DFT-PBEsol predicts that ZnSe (remark: doubtful) has a static ε_r of 10. In the lab, ZnSe (F-43m) shows a static permittivity of 9.2 (300 K).
PET-OMat-S (machine-learned potential) predicts that a neutral Cs self-interstitial in cubic CsHgCl₃ (Pm3̄m) (40-atom supercell, referenced to the pure elements) has a formation enthalpy of -1.7 eV.
DFT-PBEsol gives a neutral Pd antisite on the Te site in PdTe₂ (Pa3̄) (24-atom supercell, Te-rich conditions) (remark: doubtful) a formation enthalpy of 2.5 eV.
TPSS predicts that a (001) slab of monoclinic InGaO₃ (thickness t = 11.8 Å) (remark: doubtful: it includes the strain energy of another functional's geometry) has a surface energy σ of 1.4 J m⁻².
DFT (r2SCAN) predicts that Zn₆P₃IBr₂ (P31m) has a cell volume per atom of 25 A^3/atom.
DFT (LDA) gives the (100) surface of Au3CuSn4 (C2/m) (5.4 Å film) (remark: doubtful) a D(E) averaged from about 0.2 eV below to about 0.2 eV above E_F of 0.464 states/eV per atom.
vdW-DF-cx predicts that a (112̄0) slab of ordered In₀.₅Ga₀.₅Te (R3̄m) (thickness t = 4.3 Å) has a calculated E_g^dir of 0.664 eV.
MACE-MPA-0 (machine-learned potential) gives BaSc2B2O7 (R32) a cell volume per atom of 18 A^3/atom.
DFT-PBEsol gives a (112̄0) slab of RuCoSi₂Sb₂ (R3m) (thickness t = 6.2 Å) a D(E) averaged from about 0.2 eV below to about 0.2 eV above E_F of 0.534 states/eV per atom.
DFT (r2SCAN) gives a (010) slab of FeNiB₂ (Pmc2₁) (thickness t = 11.7 Å) (remark: doubtful: it includes the strain energy of another functional's geometry) a surface energy σ of 3.0 J m⁻².
DFT-PBEsol predicts that a (100) slab of YNi₂P₂ (I4/mmm) (thickness t = 3.8 Å) has a D(E) averaged from about 0.2 eV below to about 0.2 eV above E_F of 0.658 states/eV per atom.
DFT-PBEsol gives a neutral P self-interstitial in ordered RuP₀.₅Sb₀.₅ (Pmn2₁) (32-atom supercell, referenced to the pure elements) (remark: doubtful: it includes the strain energy of another functional's geometry) a formation enthalpy of 1.4 eV.
HSE06@PBE gives a neutral B self-interstitial in BaB₂S₄ (Cc) (28 atoms per supercell) a calculated E_gap (HOMO-LUMO) of 1.414 eV, a net spin magnetic moment per cell of 1 μB and a maximum local spin moment of 0.109 μB.
DFT-PBE predicts that the (001) surface of AuTeI (P21/c) (10.7 Å film) has an electron affinity (EA) of 4.7 eV.
PBE+D3(BJ) gives a neutral S-site vacancy in ordered Li₂Se₀.₂₅S₀.₇₅ (Pm3̄m) (48-atom supercell, referenced to the pure elements) (remark: doubtful: it includes the strain energy of another functional's geometry) a formation enthalpy of 5.2 eV.
DFT (LDA) predicts that CdHgSSe (R3m) has a cell parameter a of 4.183 Å, a c-axis lattice parameter of 20.52 Å, a volumetric mass density of 6.792 g/cm3, a mean distance to the closest neighbouring atom of 2.540 Å and a minimum interatomic distance of 2.514 Å.
DFT-PBE predicts that the (010) surface of YF3 (Pnma) (10.4 Å film) has a calculated E_g of 7.2 eV.
WC predicts that a (110) slab of YAlSi (Cmcm) (thickness t = 14.8 Å) has a D(E) averaged from about 0.2 eV below to about 0.2 eV above E_F of 0.457 states/eV per atom.
DFT-PBEsol predicts that a neutral Ti-site vacancy in MoSi2-type Ti₂Zn (I4/mmm) (27 atoms per supercell) has a D(E) averaged from about 0.4 eV below to about 0.4 eV above E_F of 0.979 states/eV per atom.
PET-OMAD-S (machine-learned potential) gives a (112̄0) slab of ordered W₀.₅Mo₀.₅N (P6̄m2) (thickness t = 7.1 Å) a surface energy σ of 2.1 J m⁻².
DFT-PBEsol predicts that Cd2TeSe (P-4m2) has a transverse elastic wave velocity in the polycrystal of 1.593 km/s and a θ_D from elastic constants of 169.7 K.
DFT-PBEsol predicts that Bi substituting for Zr in Ba2TiZrO6 (Fm-3m) (1 in 4) (remark: doubtful) has a ΔE_sub of 8.1 eV.
DFT-PBE predicts that a two-dimensional crystal of Pt₃Se₂S₄ has an ionisation energy of 6.1 eV.
PBE+D3 predicts that wurtzite GaSb has a calculated E_g of 0.2 eV. Experiment gives GaSb (P63mc) a band gap of 0.84 eV (nanostructure, monochromated valence EELS onset).